Simulation summary

K2S3 (potassium trisulfide) (Cmc21, No. 36) was studied in GLLB-SC, where its average electron effective mass equals 0.61 m0.

Within DFT (LDA), ordered Sn0.375Si0.625 (R3m, No. 160) (+1.6% biaxial strain in the (0001) plane) is found to have a near-Fermi-level density of states (DOS, window half-width ≈ 0.2 eV) of 0.036 states/eV per atom, a strain energy of 5.898 meV/atom and a mean in-plane stress σ_∥ (positive = tensile) of 2.361 GPa.

Within AM05, Ge5Si3 (Cm) (-3% uniaxial strain along [010], other dimensions held) is found to have a strain energy of 10.09 meV/atom and a σ_uniaxial (tensile > 0) of -4.968 GPa.

Within PET-OMat-S (machine-learned potential), PtNi2 (P-3m1, No. 164) (remark: without LO-TO splitting) is found to have a maximum zone-center phonon frequency (no LO-TO splitting) of 269 cm-1.

Within MACE-MPA-0 (machine-learned potential), TaNb5N6 (P3m1, No. 156) (remark: without LO-TO splitting) is found to have a maximum zone-center phonon frequency (no LO-TO splitting) of 526 cm-1.

Within PBEsol+D3, ordered Ga0.4Al0.6Sb (Cm, No. 8) (-1.5% biaxial strain in the (001) plane) is found to have an average electron effective mass of 0.05 m0.

Within DFT-PBE, Sr2Ni2Sn (C2/c, No. 15) is found to have a cell volume per atom of 23.8 Å³/atom.

Within DFT-PBE, Mo3Fe3Al2C2 (P-4m2, No. 115) (at 8 GPa) is found to have a computed bandgap energy of 0.00 eV.

BiSbTe3 (Cm, No. 8) was studied in PET-OMat-S+D3(BJ) (machine-learned potential), where its cell volume per atom equals 33.0 Å³/atom.

Within HSE06@PBE, ordered W0.5Mo0.5Se2 (Pmma, No. 51) (+0.5% biaxial strain in the (001) plane) is found to have a computed bandgap energy of 1.24 eV. When W0.5Mo0.5Se2 (monolayer, P63/mmc) is measured, the optical gap is 1.63 eV (monolayer, 12 K, photoluminescence).

Within DFT-PBE, Ta3W2Cr3N4 (P4mm) is found to have a length of lattice vector a of 3.026 Å, a unit-cell parameter c of 15.00 Å, a density of 13.58 g/cm³, a nearest-neighbor distance averaged over all atoms of 2.110 Å, a minimum distance from N to its nearest neighbors of 1.999 Å and a distance from N to its farthest first-shell neighbor of 2.310 Å.

AgCuSn2 (Pnnm, No. 58) was studied in WC (remark: without LO-TO splitting), where its maximum zone-center phonon frequency (no LO-TO splitting) equals 224 cm-1.

TaSiAs (P4/nmm, No. 129) was studied in DFT-r2SCAN, where its heat of formation equals -0.55 eV per atom.

Within DFT-PBE, Mg2TlAl (F-43m, No. 216) is found to have a cell volume per atom of 23.1 Å³/atom.

Within revTPSS, Ga2Sn (P63/mmc, No. 194) (remark: doubtful) is found to have a near-Fermi-level density of states (DOS, window half-width ≈ 0.2 eV) of 0.361 states/eV per atom.

Within GW (G0W0@PBEsol), NaPt2S3 (R-3m) is found to have a computed E_g^dir of 1.718 eV.